## LaFeO3 [Pm-3m], at 6 GPa
DFT-PBEsol results
mean atomic volume: 11 Å^3/atom
measured: LaFeO3 (Pnma) at ambient pressure: volume = 12.10 Å³/atom (50 K, diffraction)

## rhombohedral C [R-3m, No. 166], +2% (0001) biaxial strain
DFT (LDA) results
mean atomic volume: 9 Å^3/atom
measured: unstrained C (Fd-3m): volume = 5.67 Å³/atom (323 K, diffraction)

## monoclinic Ga5BP6 [Cm, No. 8]
DFT-PBEsol results
mean atomic volume: 18 Å^3/atom

## dolomite-type BaB2TiO6
DFT-PBEsol results
mean atomic volume: 12 Å^3/atom
measured: volume = 11.92 Å³/atom (diffraction)

## diamond cubic Si [Fd-3m]
SCAN results
mean atomic volume: 20 Å^3/atom
measured: volume = 20.02 Å³/atom (300 K, diffraction)

## tetragonal CaSc2Sn2 [P4mm, No. 99]
DFT-PBE results
mean atomic volume: 35 Å^3/atom

## thortveitite (Sc2Si2O7) [C2/m, No. 12]
DFT-PBE results
mean atomic volume: 12 Å^3/atom
measured: volume = 11.47 Å³/atom (diffraction)

## B2NP [R3m]
DFT-PBEsol results
mean atomic volume: 9 Å^3/atom

## hexagonal ZnS [P63mc, No. 186], +2% (0001) biaxial strain
PET-OMat-S (machine-learned potential) results
mean atomic volume: 21 Å^3/atom
measured: unstrained ZnS (16-layer polytype, P63mc): volume = 19.78 Å³/atom (diffraction)

## orthorhombic HgGeSe2 [Pmn21, No. 31], +2.4% (001) biaxial strain
PET-MAD-S 1.6+D3(BJ) (machine-learned potential) results
remark: doubtful: it relaxed to a cell whose proportions differ from the given one's by over 8%
mean atomic volume: 26 Å^3/atom

## monoclinic NbWMo2 [Pm, No. 6]
PET-OMAD-S (machine-learned potential) results
mean atomic volume: 16 Å^3/atom

## tetragonal Ba2SnTiO6 [P4/mmm, No. 123]
DFT-r2SCAN results
mean atomic volume: 13 Å^3/atom

## ZnO [F-43m]
DFT (LDA) results
mean atomic volume: 11 Å^3/atom
measured: ZnO (P63mc): volume = 11.90 Å³/atom (293 K, diffraction)

## orthorhombic Ru5CuAl6 [Cmmm, No. 65]
DFT-PBEsol results
mean atomic volume: 13 Å^3/atom

## orthorhombic Pb3Si5Ge8 [Pmm2, No. 25]
PW91 results
mean atomic volume: 26 Å^3/atom

## rhombohedral BiInO3 [R-3, No. 148]
SevenNet-0+D3(BJ) (machine-learned potential) results
mean atomic volume: 15 Å^3/atom
measured: BiInO3 (Pna21): volume = 13.99 Å³/atom (diffraction)

## LiAuSb [P4/nmm]
DFT (LDA) results
mean atomic volume: 21 Å^3/atom

## orthorhombic PtCu3Al8 [C222, No. 21], -0.75% (001) biaxial strain
EAM (force field) results
mean atomic volume: 16 Å^3/atom

## Ni2InAl3 [Fmm2]
DFT-PBEsol results
mean atomic volume: 15 Å^3/atom

## β-H2CdO2, uniaxially strained by -0.5% along [0001]
MACE-MPA-0+D3(BJ) (machine-learned potential) results
mean atomic volume: 10 Å^3/atom
measured: unstrained H2CdO2 (Cm): volume = 9.85 Å³/atom (diffraction)

## monoclinic In3GaN4 [Cm, No. 8], -2.4% (100) biaxial strain
GFN1-xTB (tight binding) results
mean atomic volume: 16 Å^3/atom

## monoclinic Pt3Cd3SnSb [Pm, No. 6], +1% (100) biaxial strain
PET-OMat-S (machine-learned potential) results
mean atomic volume: 21 Å^3/atom

## CoNi3Cu2Sn2 [Pm], +0.8% biaxial strain in the (010) plane
MACE-MPA-0 (machine-learned potential) results
mean atomic volume: 13 Å^3/atom

## hexagonal RuSi [P-6m2, No. 187]
SevenNet-l3i5 (machine-learned potential) results
mean atomic volume: 13 Å^3/atom